Computed values

C8H16Br2S2Se (C2/c); r2SCAN+rVV10; volume 11 Å³ per atom
Hf3TaRh2 (P4/mmm, tetragonal); r2SCAN; volume 18 Å³ per atom
ordered Rb0.5Na0.5ReO4 (C2/m, monoclinic); r2SCAN; volume 17 Å³ per atom
Rh4PdPt3 (C2/m, monoclinic); r2SCAN; volume 14 Å³ per atom
Gd2Re2C3 (C2/m); r2SCAN; volume 15 Å³ per atom
Ni2Si (Cmcm); r2SCAN; volume 11 Å³ per atom [measured: Ni2Si (P63/mmc): volume 10.51 Å³/atom (diffraction)]
BaLaIr (P-3m1, trigonal); r2SCAN+rVV10; volume 38 Å³ per atom
ScCo4Ag (F-43m, cubic); r2SCAN; volume 13 Å³ per atom
YAg3Cl6 (R-3); r2SCAN+rVV10; volume 25 Å³ per atom
Y2CuGa3 (P3m1, trigonal); r2SCAN; volume 20 Å³ per atom
La5AgGa2 (I4/mcm); r2SCAN; volume 30 Å³ per atom
Rb3Pm2ErO6 (C2/m, monoclinic); r2SCAN; volume 18 Å³ per atom